Simulation summary

an IrNi₅(010) slab [Amm2] (5.1 Å thick film) was studied in LDA, where its theoretical VBM–CBM gap equals 0.0 eV.

Within r2SCAN, an ordered Hf₂Ge₀.₅Si₀.₅(101) slab [P4/mcc] (6.1 Å thick film) is found to have a theoretical VBM–CBM gap of 0.0 eV.

Within HSEsol, the (100) surface of K2NiF4-type Ca2SiO4 [I4/mmm] (5.3 Å film) is found to have a theoretical VBM–CBM gap of 3.3 eV.

Within HSEsol, Ti₆TaMoCu₄ [I4/mmm] is found to have a theoretical VBM–CBM gap of 0.0 eV.

an AcScTeO₆(11-20) slab [P312] (8.0 Å thick film) was studied in r2SCAN+rVV10, where its theoretical VBM–CBM gap equals 2.7 eV.

Within LDA, an Au₂Ag(001) slab [I4/mmm] (12.3 Å thick film) is found to have a theoretical VBM–CBM gap of 0.0 eV.

Within HSE06, ordered In₀.₂Ga₀.₆Al₀.₂P [Cm] is found to have a theoretical VBM–CBM gap of 2.1 eV.

a Mg₄Ag₃Sn(11-20) slab [R-3m] (4.7 Å thick film) was studied in HSEsol, where its theoretical VBM–CBM gap equals 0.0 eV.

Within HISS, the (110) surface of YB6 [Pm-3m] (14.4 Å film) is found to have a theoretical VBM–CBM gap of 0.0 eV.

Within HSE06, a FeCo₅Zn₂(100) slab [I4/mmm] (7.9 Å thick film) is found to have a theoretical VBM–CBM gap of 0.0 eV.

a ScInS₂(11-20) slab [R-3m] (5.5 Å thick film) was studied in HSE06, where its theoretical VBM–CBM gap equals 1.3 eV.

ordered Si₀.₅Ge₀.₅ [C2] was studied in HSE06, where its theoretical VBM–CBM gap equals 1.1 eV. Measurements on Si0.5Ge0.5 (alloy, amorphous) find an optical gap of 1.45 eV (film, hydrogenated a-Si,Ge:H, about 50 at.% Ge, glow discharge, Tauc plot).

Within PBEsol, an In₂AlAs₃(010) slab [Imm2] (12.6 Å thick film) is found to have a theoretical VBM–CBM gap of 0.9 eV.

Within HSE06, a RuPt(110) slab [P4/nmm] (7.6 Å thick film) is found to have a theoretical VBM–CBM gap of 0.0 eV.

Within HISS, a thin (010)-oriented layer of TiRh₂ (≈8-Å-thick layer) is found to have a theoretical VBM–CBM gap of 0.0 eV.

an Y₂CuAs₂(11-20) slab [P6₃/mmc] (6.1 Å thick film) was studied in PBEsol, where its theoretical VBM–CBM gap equals 0.0 eV.

Within HISS, Sn4GeTe5 [R-3m] is found to have a theoretical VBM–CBM gap of 0.2 eV.

Ag₂FeSnSeS₃ [Pmn2₁] was studied in PBEsol (remark: not the ground state), where its theoretical VBM–CBM gap equals 0.0 eV.

Within r2SCAN, a LaCoSb₂(100) slab [P4/nmm] (4.3 Å thick film) is found to have a theoretical VBM–CBM gap of 0.2 eV.

A free-standing 2D crystal of MgB₂F₈ [C2/m] (N = 2 layers) was studied in HSE12s, where its theoretical VBM–CBM gap equals 11.1 eV.

A free-standing 2D crystal of LiTlCl₄ [C2/m] (1 ML) was studied in HSE06+D3, where its theoretical VBM–CBM gap equals 3.7 eV.

Within HSE12s, ZrTiFe2 [P4/mmm] is found to have a theoretical VBM–CBM gap of 0.0 eV.

Within PBEsol, the (010) surface of BeGeN2 [Pna21] (8.9 Å film) is found to have a theoretical VBM–CBM gap of 2.4 eV. In the lab, bulk BeGeN2 (Pmc21) shows a band gap of 4.9 eV (powder, diffuse reflectance).

FeBiO₄ [Cmmm] was studied in HSE12 (remark: doubtful), where its theoretical VBM–CBM gap equals 1.8 eV.

Ca₄Mg₂As₂BiSb [Cm] was studied in HSE06, where its theoretical VBM–CBM gap equals 1.5 eV.

Ti₂Ta₂Pt₄Al₅Cu₃ [Fmm2] was studied in r2SCAN, where its theoretical VBM–CBM gap equals 0.0 eV.

ordered Sn₀.₅Ge₀.₂₅Si₀.₂₅O₂ [C2] was studied in PBEsol, where its theoretical VBM–CBM gap equals 2.6 eV.

an Ag₂HgSiSe₃Te(010) slab [Cm] (8.3 Å thick film) was studied in HSE06, where its theoretical VBM–CBM gap equals 2.1 eV.

Within mTASK, CsH₂I [Pmmn] is found to have a theoretical VBM–CBM gap of 7.8 eV.

Within HSE06, SrMgPd₂Ga [I-4m2] is found to have a theoretical VBM–CBM gap of 0.0 eV.

Within HSE06, an Y₃Au₄Ga₂(010) slab [C2/m] (4.5 Å thick film) is found to have a theoretical VBM–CBM gap of 0.0 eV.

Within rev-vdW-DF2, a BaMg₂AgZn(100) slab [I4mm] (6.8 Å thick film) is found to have a theoretical VBM–CBM gap of 0.0 eV.